HgAs2O6 (space group P-31m, no. 162) / revPBE / average volume per atom: 12 Å³/atom [experiment: volume = 11.28 Å³/atom (293 K, diffraction)]
PbGeCS (space group P3m1, no. 156), (0001) in-plane biaxial strain of -0.5% / PBE+D3(BJ) / average volume per atom: 20 Å³/atom
CdZnSe2 (space group P-4m2) / DFT (r2SCAN) / average volume per atom: 26 Å³/atom
HfTi3NbN5 (space group R3m, no. 160), (0001) in-plane biaxial strain of +1% / DFT (PBE) / average volume per atom: 10 Å³/atom
ZnF2 (space group Fm-3m) / BLYP / average volume per atom: 11 Å³/atom [experiment: ZnF2 (P42/mnm): volume = 11.56 Å³/atom (293 K, diffraction)]
CaF2-type CoSi2 / vdW-DF2 / average volume per atom: 14 Å³/atom [experiment: volume = 12.87 Å³/atom (diffraction)]
antiperovskite Fe3PdN, (001) in-plane biaxial strain of -1.2% / MACE-MPA-0 (machine-learned potential) / average volume per atom: 11 Å³/atom
Mg5ZnO6 (space group C2/m, no. 12) / DFT (PBE) / average volume per atom: 10 Å³/atom
ordered Sn0.5Ge0.5O2 (space group Cmmm, no. 65) / RPBE / average volume per atom: 11 Å³/atom
Pb2HfTiO6 (space group Pmm2), +0.8% biaxial strain in the (001) plane / PET-MAD-S 1.6+D3(BJ) (machine-learned potential) / average volume per atom: 14 Å³/atom
Li4C2PN3 (space group Amm2, no. 38), +2.4% strain applied along the [001] axis / PET-OMAD-S (machine-learned potential) / average volume per atom: 14 Å³/atom
ordered In0.5Ga0.5Se0.5S0.5 (space group P3m1, no. 156), P = 2 GPa / PET-OMat-S+D3(BJ) (machine-learned potential) / average volume per atom: 24 Å³/atom
ordered Sc0.5Al0.5N (space group C2/m, no. 12), (010) in-plane biaxial strain of -0.8% / DFT (PBE) / average volume per atom: 10 Å³/atom
Au (space group Im-3m, no. 229) / DFT (PBEsol) / average volume per atom: 17 Å³/atom [experiment: Au (Fm-3m): volume = 16.96 Å³/atom (diffraction)]
Co4AgCu3 (space group I4/mmm, no. 139), +0.8% strain applied along the [001] axis / DFT (PBE) / average volume per atom: 12 Å³/atom
weberite-type Y3TaO7 (space group C2221, no. 20) / PET-MAD-S 1.6 (machine-learned potential) / average volume per atom: 13 Å³/atom [experiment: volume = 13.17 Å³/atom (diffraction)]
BaAg2Se2 (space group I4/mmm, no. 139) / WC / average volume per atom: 24 Å³/atom
Ca2LaCP (space group P4mm, no. 99), (001) in-plane biaxial strain of +0.75% / PET-OMAD-S (machine-learned potential) / average volume per atom: 25 Å³/atom
Cr3Ge (space group Pm-3m, no. 221), (111) in-plane biaxial strain of -1.5% / DFT (PBEsol) / average volume per atom: 12 Å³/atom
HfZr2TiO8 (space group P-4m2), at 4 GPa / PET-MAD-S 1.6 (machine-learned potential) / average volume per atom: 11 Å³/atom
spinel CuGa2O4 / DFT (PBE) / average volume per atom: 11 Å³/atom
MgZnSiO4 (space group Imma, no. 74) / SevenNet-0 (machine-learned potential) / average volume per atom: 10 Å³/atom
SnO2 (space group P6222, no. 180) / DFT (PBE) / average volume per atom: 23 Å³/atom [experiment: SnO2 (P42/mnm): volume = 11.97 Å³/atom (diffraction)]
NbSi5C6 (space group P3m1, no. 156), (0001) in-plane biaxial strain of -0.8% / DFT (PBEsol) / average volume per atom: 11 Å³/atom
Cu10Hg2Sb4S13 (space group I-42m, no. 121), (001) in-plane biaxial strain of +2% / SevenNet-l3i5+D3(BJ) (machine-learned potential) / average volume per atom: 19 Å³/atom
FeCo2Pd (space group P4mm, no. 99) / PET-OMat-S (machine-learned potential) / average volume per atom: 12 Å³/atom
ZrRu3B2 (space group P6/mmm, no. 191) / DFT (PBE) / average volume per atom: 13 Å³/atom
Ta2CrV2N5 (space group P3m1, no. 156), +0.5% strain applied along the [0001] axis / CHGNet 0.3.0 (machine-learned potential) / average volume per atom: 10 Å³/atom
ordered Ga0.75Al0.25N (space group P3m1, no. 156) / DFT (PBEsol) / average volume per atom: 11 Å³/atom
Li3AuCl4 (space group I4/mmm, no. 139) / PET-MAD-S 1.6 (machine-learned potential) / average volume per atom: 19 Å³/atom
ordered TiAl0.5Ga0.5O3 (space group R3, no. 146), (0001) in-plane biaxial strain of -1.5% / PET-OMat-S (machine-learned potential) / average volume per atom: 10 Å³/atom
SrPbTiSnO6 (space group F-43m) / DFT (PBE) / average volume per atom: 13 Å³/atom